DFT results

GeSi3 (space group R3m) was studied in PET-OMAD-S (machine-learned potential), where its mean atomic volume equals 21 A^3/atom.
MoNb5N6 (space group Cmmm) was studied in SCAN, where its near-Fermi-level density of states (DOS, window half-width ≈ 0.4 eV) equals 0.499 states/eV per atom.
zirconium nitride (space group P63/mmc) (-3% biaxial strain in the (0001) plane) was studied in optB88-vdW, where its near-Fermi-level density of states (DOS, window half-width ≈ 0.2 eV) equals 0.298 states/eV per atom.
Within GFN1-xTB (tight binding), an ultrathin sheet of molybdenum diselenide (+1% biaxial strain in its plane) (remark: without LO-TO splitting) is found to have a top zone-centre optical mode of 298 cm-1.
Within LDA, an ultrathin sheet of MoSSe is found to have a lowest optical phonon frequency at Γ (imaginary shown as negative) of 162.4 cm-1.
Within r2SCAN, InBSb2 (space group P-4m2) (-1.5% uniaxial strain along [001]) is found to have a mean atomic volume of 26 A^3/atom.
Within SevenNet-l3i5 (machine-learned potential), CuAu-ordered GaAlAs2 (remark: without LO-TO splitting) is found to have a top zone-centre optical mode of 333 cm-1.
Ga3Al4As7 (space group R3m) (R3m order with 14% unlike pairs) was studied in PBE, where its formation energy per atom equals -0.4 eV/atom.
SnCdO2 (space group P4mm) was studied in optB88-vdW, where its theoretical smallest direct gap equals 1.139 eV.
Within PBEsol, PtCo2NiSi8 (space group C2/m) is found to have a formation energy per atom of -0.6 eV/atom.
Within PBEsol, Cd2SeS (space group P-4m2) (-1% uniaxial strain along [100]) is found to have a directionally averaged hole effective mass (harmonic mean) of 0.192 mₑ, a strain energy of 0.473 meV per atom and a stress along the uniaxial loading direction (positive for tension) of -0.491 GPa.
Within PBEsol, Pb3Ge7 (space group R3m) (on the lattice of Sn3Ge7) is found to have a near-Fermi-level density of states (DOS, window half-width ≈ 0.2 eV) of 0.137 states/eV per atom.
PdAgSn8 (space group C222) was studied in PBE, where its mean atomic volume equals 26 A^3/atom.
Hf2TiO6 (space group P-3m1) (on the lattice of Hf2ZrO6) was studied in PBEsol, where its directionally averaged hole effective mass (harmonic mean) equals 0.700 mₑ.
Si2GeSn (space group P3m1) was studied in PBE+rVV10L, where its near-Fermi-level density of states (DOS, window half-width ≈ 0.2 eV) equals 0.199 states/eV per atom.
Al2SeS (space group P-6m2) (on the lattice of Ga2SeS) was studied in GW (G0W0@PBE), where its theoretical smallest direct gap equals 3.209 eV.
Within WC, HfCo2 (space group Fd-3m) (on the lattice of TiCo2) is found to have a total magnetic moment per atom of 0.0 μ_B/atom.
protactinium oxytribromide (space group C2/m) (+1.2% shear strain between [100] and [010]) was studied in CHGNet 0.3.0+D3(BJ) (machine-learned potential), where its lowest optical phonon frequency at Γ (imaginary shown as negative) equals 21.70 cm-1.
When unstrained GdCo3B2 (P6/mmm) is measured, the saturation moment per atom is 1.07 μB. Within LDA (VWN), GdCo3B2 (space group P6/mmm) (-3% uniaxial strain along [0001]) is found to have a total magnetic moment per atom of 1.2 μ_B/atom.
Pb3P2As4I4 (space group P3m1) was studied in PBEsol, where its theoretical electronic band gap equals 0.0 eV.
CoAg3 (space group P-6m2) was studied in PBE, where its D_calc equals 9.790 g/cm³, its average nearest-neighbour interatomic distance equals 2.766 Å, its lattice constant a equals 2.826 Å, its lattice parameter c equals 9.383 Å and its average distance from the Ag site to its 12 nearest neighbors equals 2.861 Å.
An ultrathin sheet of tungsten diselenide (+1% biaxial strain in its plane) was studied in HSE03, where its theoretical smallest direct gap equals 1.701 eV.
Cd2Zn6S6TeSe (space group Pm) (+1% biaxial strain in the (100) plane) was studied in LDA, where its directionally averaged hole effective mass (harmonic mean) equals 0.271 mₑ.
Within WC, MnFe2Ni3 (space group P2/m) is found to have a total magnetic moment per atom of 1.4 μ_B/atom.
When BeTe (zinc blende, F-43m) is measured, the smallest direct gap is 4.1 eV (300 K, optical reflection). Within HSE06@PBE, wurtzite beryllium telluride is found to have a theoretical smallest direct gap of 3.489 eV.
Experimentally, MgF2 (P42/mnm) has a density of 3.18 g/cm³ (Irtran 1) and a = 4.623, c = 3.052 Å (tetragonal, 298 K). Within PBE, rutile magnesium fluoride (space group P42/mnm) is found to have a D_calc of 3.058 g/cm³, an average nearest-neighbour interatomic distance of 2.010 Å, a lattice constant a of 4.684 Å, a lattice parameter c of 3.084 Å and an average distance from the Mg site to its 6 nearest neighbors of 2.016 Å.
Experimentally, NiSi (Pnma) has a volume of 12.15 Å³/atom (diffraction). nickel monosilicide (space group Pmmn) was studied in PBEsol, where its mean atomic volume equals 11 A^3/atom.
In the lab, FePb2TaO6 (alloy, R3m) shows an ordered moment of 3.08 μB (for Fe, 10 K, neutron powder diffraction). Within WC, FePb2TaO6 (space group Fm-3m) (remark: doubtful) is found to have a maximum local spin moment of 3.985 μ_B.
TlGaTi2S6 (space group Pmm2) (-1% uniaxial strain along [100]) was studied in PBEsol, where its maximum first-shell bond length around titanium equals 2.584 Å and its average strain perpendicular to the loading direction equals 0.510 %.
Experimentally, Pt0.5Ni0.5 (alloy, disordered fcc, Fm-3m) has a band gap of 0 eV (a metal, no gap). Within AM05, NiPt (space group R-3m) is found to have a theoretical electronic band gap of 0.0 eV.
Measurements on unstrained Mn0.50Zn0.50 (alloy, β1, CsCl type, Pm-3m) find an ordered moment of 3.4 μB (for Mn, canted, total Mn moment, neutron diffraction). Within PBE, B2 MnZn (+0.8% biaxial strain in the (001) plane) is found to have a near-Fermi-level density of states (DOS, window half-width ≈ 0.4 eV) of 0.607 states/eV per atom, a frequency of the highest optical mode at Γ in the computed cell of 238.6 cm-1, a maximum local spin moment of 3.320 μ_B, a strain energy of -0.003 meV per atom and a mean biaxial stress (tension positive) of 0.075 GPa.
GaBNSb (space group P-6m2) (on the lattice of AlBNSb) was studied in PBE+D3(BJ), where its single-crystal elastic constant C44 equals 11.58 GPa.